Simulation summary

## HgNi2Pr (Pnma)
DFT (PBE) results
lattice parameter a: 7.006 angstrom
b-axis lattice constant: 6.433 angstrom
c-axis length: 6.948 angstrom

## SnZrTi2O8 (Pmm2)
DFT (PBEsol) results
lattice parameter a: 3.452 angstrom
b-axis lattice constant: 3.489 angstrom
c-axis length: 10.45 angstrom
mass density: 5.721 g/cm³
mean nearest-neighbour distance: 1.971 angstrom
distance from tin to the closest atom in its first coordination shell: 2.010 angstrom

## Ge2TeSe (R3m), -2% biaxial strain in the (0001) plane
DFT (PBEsol) results
lattice parameter a: 3.965 angstrom
c-axis length: 41.44 angstrom
mass density: 6.213 g/cm³
mean nearest-neighbour distance: 2.720 angstrom
distance from germanium to the closest atom in its first coordination shell: 2.653 angstrom
maximum distance from Ge to its first-shell neighbors: 3.096 angstrom

## La2TiRuO6 (P4/mmm), at 8 GPa
r2SCAN meta-GGA results
lattice parameter a: 3.928 angstrom
c-axis length: 7.692 angstrom
mass density: 7.315 g/cm³
mean nearest-neighbour distance: 2.078 angstrom
distance from titanium to the closest atom in its first coordination shell: 1.869 angstrom
maximum distance from Ti to its first-shell neighbors: 1.964 angstrom

## RuCoSi3 (P-4c2)
DFT (PBE) results
lattice parameter a: 5.522 angstrom
c-axis length: 8.666 angstrom

## Na3AlF6 (Fm-3m)
r2SCAN meta-GGA results
lattice parameter a: 7.846 angstrom
mass density: 2.887 g/cm³
mean nearest-neighbour distance: 2.024 angstrom
experiment: density 2.77 g/cm³ (cubic, high-temperature phase, stable above 565 C)

## Ni3GeSi2 (P21/m), -1% biaxial strain in the (001) plane
DFT (PBEsol) results
lattice parameter a: 5.648 angstrom
b-axis lattice constant: 3.116 angstrom
c-axis length: 8.004 angstrom
mass density: 7.194 g/cm³
mean nearest-neighbour distance: 2.327 angstrom
distance from germanium to the closest atom in its first coordination shell: 2.333 angstrom

## WMnO4 (Cmmm), FM state
DFT (PBEsol) results
lattice parameter a: 6.481 angstrom
b-axis lattice constant: 6.784 angstrom
c-axis length: 2.920 angstrom
mass density: 7.832 g/cm³
mean nearest-neighbour distance: 1.948 angstrom
experiment: WMnO4 (huebnerite, P2/c): density 7.12 g/cm³ (natural mineral)

## MnSiN2 (Pna2_1), ISPIN = 1
r2SCAN meta-GGA results
lattice parameter a: 5.161 angstrom
b-axis lattice constant: 6.219 angstrom
c-axis length: 4.790 angstrom
mass density: 4.797 g/cm³
mean nearest-neighbour distance: 1.786 angstrom
experiment: MnSiN2 (Pna21): a = 5.248, b = 6.511, c = 5.07 Å (diffraction, on the paper's own axes); MnSiN2 (β-NaFeO2 type, Pna21): density 4.22 g/cm³ (directly measured, not X-ray)

## MoPtNi (Imm2), +1% uniaxial strain along [001]
DFT (PBEsol) results
lattice parameter a: 2.696 angstrom
b-axis lattice constant: 3.731 angstrom
c-axis length: 8.062 angstrom
mass density: 14.32 g/cm³
mean nearest-neighbour distance: 2.627 angstrom
distance from platinum to the closest atom in its first coordination shell: 2.628 angstrom

## MnCaCsF6 (Imma)
PBE+U results
lattice parameter a: 7.882 angstrom
b-axis lattice constant: 8.115 angstrom
c-axis length: 10.51 angstrom

## SnGa4O8 (C2/m), ε_biax = +3% in the (100) plane
DFT (PBE) results
lattice parameter a: 12.08 angstrom
b-axis lattice constant: 3.232 angstrom
c-axis length: 10.02 angstrom
mass density: 5.428 g/cm³
mean nearest-neighbour distance: 1.936 angstrom
distance from oxygen to the closest atom in its first coordination shell: 1.880 angstrom

## simple cubic Si
DFT (PBEsol) results
lattice parameter a: 2.515 angstrom
mass density: 2.931 g/cm³
mean nearest-neighbour distance: 2.515 angstrom
distance from silicon to the closest atom in its first coordination shell: 2.515 angstrom
maximum distance from Si to its first-shell neighbors: 2.515 angstrom
experiment: Si (diamond, Fd-3m): density 2.32 g/cm³ (99.95% purity)

## MoCrGe2S2 (P2/m), -1.5% biaxial strain in the (001) plane
DFT (PBEsol) results
lattice parameter a: 5.953 angstrom
b-axis lattice constant: 2.777 angstrom
c-axis length: 6.184 angstrom
mass density: 5.862 g/cm³
mean nearest-neighbour distance: 2.353 angstrom
distance from sulfur to the closest atom in its first coordination shell: 2.225 angstrom

## AlCo (R-3m), ε_biax = +1% in the (0001) plane
DFT (PBE) results
lattice parameter a: 2.737 angstrom
c-axis length: 24.39 angstrom
mass density: 5.411 g/cm³
mean nearest-neighbour distance: 2.472 angstrom
distance from aluminum to the closest atom in its first coordination shell: 2.504 angstrom
maximum distance from Al to its first-shell neighbors: 2.860 angstrom
experiment: unstrained AlCo (B2, Pm-3m): density 6.14 g/cm³ (from lattice parameters)

## CaF2-type NiSi2, ε_biax = +2% in the (111) plane
DFT (PBE) results
lattice parameter a: 5.489 angstrom
mass density: 4.618 g/cm³
mean nearest-neighbour distance: 2.349 angstrom
distance from nickel to the closest atom in its first coordination shell: 2.349 angstrom
maximum distance from Ni to its first-shell neighbors: 2.386 angstrom
strain perpendicular to the (111) plane: -1.552 %
experiment: unstrained NiSi2 (Fm-3m): density 4.8 g/cm³ (300 K); unstrained NiSi2 (cubic, Fm-3m): a = 5.406 Å

## Mo2AgLaO6 (P4/mmm), at 8 gigapascals
DFT (PBE) results
lattice parameter a: 3.935 angstrom
c-axis length: 7.828 angstrom
mass density: 7.325 g/cm³
mean nearest-neighbour distance: 2.111 angstrom
average distance from the Mo site to its 6 nearest neighbors: 1.968 angstrom

## Hf2TiGeO8 (Cm), -0.5% biaxial strain in the (001) plane
r2SCAN meta-GGA results
lattice parameter a: 12.48 angstrom
b-axis lattice constant: 3.828 angstrom
c-axis length: 6.753 angstrom
mass density: 6.517 g/cm³
mean nearest-neighbour distance: 1.892 angstrom
distance from oxygen to the closest atom in its first coordination shell: 1.743 angstrom

## MoWNb2S8 (Pmm2)
r2SCAN+rVV10 results
lattice parameter a: 3.258 angstrom
b-axis lattice constant: 12.12 angstrom
c-axis length: 5.649 angstrom
mass density: 5.378 g/cm³
mean nearest-neighbour distance: 2.435 angstrom
distance from molybdenum to the closest atom in its first coordination shell: 2.424 angstrom

## WTiO5 (Amm2)
DFT-LDA results
lattice parameter a: 3.742 angstrom
b-axis lattice constant: 3.780 angstrom
c-axis length: 12.55 angstrom
mass density: 5.830 g/cm³
mean nearest-neighbour distance: 1.874 angstrom
distance from tungsten to the closest atom in its first coordination shell: 1.810 angstrom

## Cr4MgCaO8 (Pmmn)
PBE+U results
lattice parameter a: 5.941 angstrom
b-axis lattice constant: 10.77 angstrom
c-axis length: 5.097 angstrom

## TaBiS2Se2 (Cm), ε_[010] = -1.5%, uniaxial
PBE+D3(BJ) results
lattice parameter a: 12.28 angstrom
b-axis lattice constant: 3.536 angstrom
c-axis length: 6.669 angstrom
mass density: 7.107 g/cm³
mean nearest-neighbour distance: 2.544 angstrom
distance from sulfur to the closest atom in its first coordination shell: 2.333 angstrom

## CoLi5F8 (R-3m)
PBE+U results
lattice parameter a: 5.837 angstrom
c-axis length: 14.69 angstrom

## MoW4N5 (Cm), ε_[100] = +1%, uniaxial
DFT (PBE) results
lattice parameter a: 12.73 angstrom
b-axis lattice constant: 2.865 angstrom
c-axis length: 5.735 angstrom
mass density: 14.41 g/cm³
mean nearest-neighbour distance: 2.177 angstrom
distance from tungsten to the closest atom in its first coordination shell: 2.147 angstrom

## Sn2NF (Pmn2_1), ε_[100] = -3%, uniaxial
rev-vdW-DF2 results
lattice parameter a: 3.375 angstrom
b-axis lattice constant: 9.306 angstrom
c-axis length: 4.724 angstrom
mass density: 6.054 g/cm³
mean nearest-neighbour distance: 2.241 angstrom
distance from fluorine to the closest atom in its first coordination shell: 2.313 angstrom

## CdMgSe2 (P3m1)
DFT (PBE) results
lattice parameter a: 4.321 angstrom
c-axis length: 7.010 angstrom
mass density: 4.318 g/cm³
mean nearest-neighbour distance: 2.623 angstrom

## PbSc2ZnO6 (P-6m2)
DFT (PBE) results
lattice parameter a: 3.619 angstrom
c-axis length: 11.43 angstrom
mass density: 5.873 g/cm³
mean nearest-neighbour distance: 2.068 angstrom

## MoW2O9 (Cmmm), ε_biax = -3% in the (001) plane
DFT (PBEsol) results
lattice parameter a: 7.185 angstrom
b-axis lattice constant: 12.41 angstrom
c-axis length: 3.816 angstrom
mass density: 5.930 g/cm³
mean nearest-neighbour distance: 1.872 angstrom
distance from tungsten to the closest atom in its first coordination shell: 1.867 angstrom

## CuAlTe2 (P3m1)
DFT (PBEsol) results
lattice parameter a: 4.236 angstrom
c-axis length: 6.964 angstrom
mass density: 5.305 g/cm³
mean nearest-neighbour distance: 2.550 angstrom
distance from tellurium to the closest atom in its first coordination shell: 2.518 angstrom
maximum distance from Te to its first-shell neighbors: 2.724 angstrom
experiment: CuAlTe2 (chalcopyrite, I-42d): density 5.5 g/cm³

## MoHfGaAlO8 (Cm), ε_biax = -1.2% in the (010) plane
r2SCAN meta-GGA results
lattice parameter a: 12.32 angstrom
b-axis lattice constant: 3.834 angstrom
c-axis length: 6.414 angstrom
mass density: 5.737 g/cm³
mean nearest-neighbour distance: 1.842 angstrom
distance from molybdenum to the closest atom in its first coordination shell: 1.763 angstrom

## ZnCdSrAs2 (P3m1)
DFT (PBEsol) results
lattice parameter a: 4.320 angstrom
c-axis length: 7.270 angstrom
mass density: 5.869 g/cm³
mean nearest-neighbour distance: 2.722 angstrom
distance from strontium to the closest atom in its first coordination shell: 3.117 angstrom
maximum distance from Sr to its first-shell neighbors: 3.122 angstrom

## Co2PF (R-3m), at 4 GPa
DFT (PBEsol) results
lattice parameter a: 2.649 angstrom
c-axis length: 19.44 angstrom
mass density: 7.078 g/cm³
mean nearest-neighbour distance: 2.202 angstrom
distance from phosphorus to the closest atom in its first coordination shell: 2.175 angstrom
maximum distance from P to its first-shell neighbors: 2.175 angstrom